Calculated properties

- CaGeSi(112̄0) surface (space group No. 160), 7.8 Å film: r2SCAN surface energy γ 1.0 J/m2
- YF₃ (space group No. 164): PBE0@PBE calculated Eg (direct) 10.91 eV
- SnGe2N4 (space group P21/m): PET-OMat-S+D3(BJ) (machine-learned potential) longitudinal sound speed in the polycrystalline material 6.561 km/s, transverse elastic wave velocity in the polycrystal 3.341 km/s, θD from elastic constants 463.9 K
- BSb, germanium incorporated on the boron sublattice (Ge_B) in a sheet, 1 in 16: HSE06 ionization energy 5.1 eV
- alpha-quartz SiO2 (space group P3221), (0001) surface, 9.1 Å film: PBEsol electron affinity 4.7 eV; vs experimental value: SiO2 (phase not stated): electron affinity 0.9 eV
- CuPt-type GaInAs₂: RPBE (remark: doubtful: so small a gap may close between the k-points) calculated VBM–CBM gap 0.0 eV; vs experimental value: Ga0.5In0.5As (alloy, F-43m): band gap 0.72 eV (polycrystal, 300 K, direct, n = 5e16 to 2.5e18 cm-3, photoconductivity)
- CoNiAs2 (space group P-3m1), (11-20) surface, 3.6 Å film: PBE DOS within ~0.2 eV of EF 0.496 states/eV per atom
- cotunnite-type CaH₂(010) surface (space group No. 62), 7.1 Å film: PBEsol ionization energy 4.4 eV
- GaIn₂P₃ (space group No. 119): PBE (remark: doubtful: it includes the strain energy of another functional's geometry) enthalpy of formation -0.3 eV atom⁻¹
- Al₆NbTa(010) surface (space group No. 12), 7.7 Å film: optB88-vdW DOS within ~0.2 eV of EF 0.599 states/eV per atom
- BaO₂ (space group No. 62), neutral oxygen monovacancy (V_O) (site 1 of 2), 24-atom cell: r2SCAN calculated largest eigenvalue gap in the neighborhood of the Fermi level 3.854 eV, calculated gap between the highest occupied and lowest unoccupied levels 3.854 eV
- Nb₂TaN₃(101̄0) surface (space group No. 155), 4.4 Å film: PBEsol mean distance to the closest neighbouring atom 2.093 angstrom, extent of the slab's atomic coordinates along the surface normal 2.784 angstrom, minimum nearest-neighbour distance 2.042 angstrom
- LaPd2As2 (space group I4/mmm): PBE DOS within ~0.4 eV of EF 0.371 states/eV per atom
- Mo₂SeS₃, indium incorporated on the molybdenum sublattice (In_Mo) (next to 4 S and 2 Se) in a sheet, 25% In: PBE total spin magnetic moment of the cell 1 μB, highest spin magnetic moment among all atomic sites 0.152 μB
- SiAl₂ (space group No. 139), zinc incorporated on the aluminum sublattice (Zn_Al), 1 in 18: LAK (remark: doubtful: it includes the strain energy of another functional's geometry) ΔE_sub 0.5 eV
- NaZnSb (space group P4/nmm): r2SCAN V/N 24 Å³/atom; vs experimental value: volume 24.61 Å³/atom (diffraction)